Q: What does PBEsol give for a neutral Se-on-Hg antisite defect in rhombohedral ordered Cd0.75Hg0.25Se (R3m, rhombohedral) (32-atom cell)?
A: The average outward displacement of the defect's nearest neighbors is 0.032 Å and the maximum host-atom displacement is 0.200 Å.

Q: What does LDA give for hexagonal Cu6GaSn (P-6m2, hexagonal)?
A: The N(E) within ~0.4 eV of EF is 0.300 states/eV per atom.

Task: estimate the r2SCAN result for the (1 1 0) chalcopyrite-type CuPN2 surface (7.7 Å film).
Answer: computed VBM–CBM gap 1.7 eV

Q: What does PET-OMAD-S (machine-learned potential) give for the (1 1 0) tetragonal ordered Mg0.5Cd0.5O surface (P4/mmm, tetragonal) (9.2 Å film)?
A: The surface energy per unit area is 0.6 J/m².

Task: estimate the PBE result for tetragonal Fe3RuZn2Ge2 (I4mm, tetragonal) (remark: doubtful: the cell and its end members may not have kept one structure).
Answer: mixing enthalpy with respect to P4/mmm Ru2ZnGe and P4/mmm Fe2ZnGe -2.635 meV/atom

Q: What does PBEsol give for a neutral In-on-P antisite in In3GaP4 (P-43m) (32-atom cell) (remark: doubtful)?
A: The total magnetic moment per cell is 0.125 μB and the maximum local spin moment is 0.009 μB.

Q: What does SevenNet-l3i5 (machine-learned potential) give for rhombohedral LiFe6Ge4 (R-3m, rhombohedral)?
A: The volume per atom is 13 Å3/atom.
In the lab, LiFe6Ge4 (R-3m) shows a volume of 13.13 Å³/atom (diffraction).

Task: estimate the PBEsol result for a neutral Zr-on-Hf antisite defect in hexagonal ordered Hf0.25Zr0.75 (P-6m2, hexagonal) (36-atom cell).
Answer: average outward displacement of the defect's nearest neighbors 0.010 Å and maximum host-atom displacement 0.011 Å

Q: What does PBE give for hexagonal AlN (P-6m2, hexagonal)?
A: The computed min. direct gap is 2.069 eV.
Experiment gives AlN (F-43m) a smallest direct gap of 5.93 eV (film, spectroscopic ellipsometry).

Task: estimate the PBE+D3(BJ) result for a two-dimensional structure of monoclinic InSe (C2/m, monoclinic) (2 layers).
Answer: effective mass of electrons 0.33 mₑ

Q: What does MEAM (force field) give for monoclinic CoCu5 (P2/m, monoclinic)?
A: The bulk modulus B is 156 GPa.

Q: What does vdW-DF-cx give for the (0 0 1) body-centered tetragonal In surface (20.2 Å film) (remark: doubtful)?
A: The N(E) within ~0.2 eV of EF is 0.441 states/eV per atom.